DFT results

compound; symmetry; system; experiment; theory; remark; result
ilmenite CdSnO3; R-3; -1.2% uniaxial strain along [1-100]; -; r2SCAN+D3(BJ)-ATM; -; volume per atom 13 Å³ per atom
WNbO4; I41md; -; -; DFT-PBEsol; -; volume per atom 11 Å³ per atom
Zn3PdGa2Al3; P-62m; -; -; PET-MAD-S 1.6 (machine-learned potential); -; enthalpy of formation -0.1 eV/atom
hexagonal AuO2Rh; P6_3/mmc, No. 194; -; -; N12; -; incompressibility 182 GPa
HfZr2S3Te3; Cm; -; -; r2SCAN+D3(BJ); -; "shortest S–X distance (X in the first shell) 2.484 Å; longest S bond length in the first coordination shell 2.603 Å"
NbV2Ge6; C222; -2.25% biaxial strain in the (010) plane; -; SevenNet-0 (machine-learned potential); -; volume per atom 15 Å³ per atom
tetragonal Ag6CaSn2; P4/mmm, No. 123; -; -; HSEsol+SOC; -; average DOS within approximately ±0.2 eV of the Fermi level 0.211 states/eV per atom
rhombohedral GePt4Te5; R-3m, No. 166; -; -; DFT-r2SCAN; -; "stiffness matrix element C33 135.7 GPa; stiffness matrix element C44 70.85 GPa; polycrystalline Poisson's ratio ν (Hill average) 0.318; vL (polycrystal) 3.814 km s⁻¹; speed of sound (shear waves, polycrystal) 1.969 km s⁻¹; elastic-constant Debye temperature TD 234.1 K"
fcc platinum; -; -; volume = 15.09 Å³/atom (diffraction); DFT-PBEsol; -; volume per atom 15 Å³ per atom
β′-molybdenum(VI) oxide; -; -; MoO3 (α, orthorhombic): band gap = 3.0 eV (bulk, approximate value); HSE12; -; computed band gap Eg 3.1 eV
trigonal Au2Hg2Pb3Sb4; P-3m1, No. 164; -; -; DFT-r2SCAN; doubtful: the average over energy may be far from the value at the Fermi level itself, and can even change the other way; average DOS within approximately ±0.4 eV of the Fermi level 0.328 states/eV per atom
tetragonal Cs2MgS4Sn; I-42m, No. 121; -; -; DFT-HSE06; -; enthalpy of formation -1.1 eV/atom
orthorhombic Na2NiO2; Immm, No. 71; -1.5% biaxial strain in the (100) plane, other dimensions held; -; DFT-r2SCAN; -; computed lowest direct bandgap 1.725 eV
orthorhombic Co5Mn3; Pmm2, No. 25; +3% biaxial strain in the (001) plane; -; DFT-PBEsol; -; "a 2.492 Å; length of lattice vector b 8.001 Å; unit cell dimension c 4.176 Å; theoretical density 9.163 g/cm3; avg. NN distance rNN 2.413 Å; shortest Co–X distance (X in the first shell) 2.407 Å"
tetragonal Al3Co2Fe2Si; P4mm, No. 99; -; -; PET-OMat-S (machine-learned potential); -; energy relative to the P4/mmm ordering with 8% unlike pairs -16.34 meV/atom
IrGa4Al; I4/mcm; -3.6% biaxial strain in the (001) plane; -; DFT-PBEsol; -; "average DOS within approximately ±0.4 eV of the Fermi level 0.364 states/eV per atom; E(ε) − E(0) 23.68 meV/atom; average of the two in-plane principal stresses (tension taken as positive) -7.066 GPa"
orthorhombic Ir7Nb5; Pmm2, No. 25; +1.2% biaxial strain in the (001) plane; -; PET-OMat-S (machine-learned potential); -; volume per atom 16 Å³ per atom
Nb2TiN3; Immm; +3% biaxial strain in the (100) plane, other dimensions held; -; r2SCAN+D3(BJ); -; computed band gap Eg 0.0 eV
cubic GaNiW6; Pm-3, No. 200; -; -; DFT-PBEsol; -; enthalpy of formation 0.1 eV/atom
Na2InBiBr6; R3; -; -; PET-OMat-S (machine-learned potential); -; volume per atom 35 Å³ per atom
V9Nb2; C2/m; -; -; DFT-PBEsol; -; average DOS within approximately ±0.4 eV of the Fermi level 1.565 states/eV per atom
Ru9Ni; P-6m2; -1.2% biaxial strain in the (0001) plane; -; DFT-r2SCAN; -; volume per atom 13 Å³ per atom
tetragonal Al5Co4Mo; P4/mmm, No. 123; -; -; OFR2; -; average DOS within approximately ±0.2 eV of the Fermi level 0.617 states/eV per atom
orthorhombic Ca3CdZn3; Imm2, No. 44; -; -; DFT-HSE06; -; computed band gap Eg 0.0 eV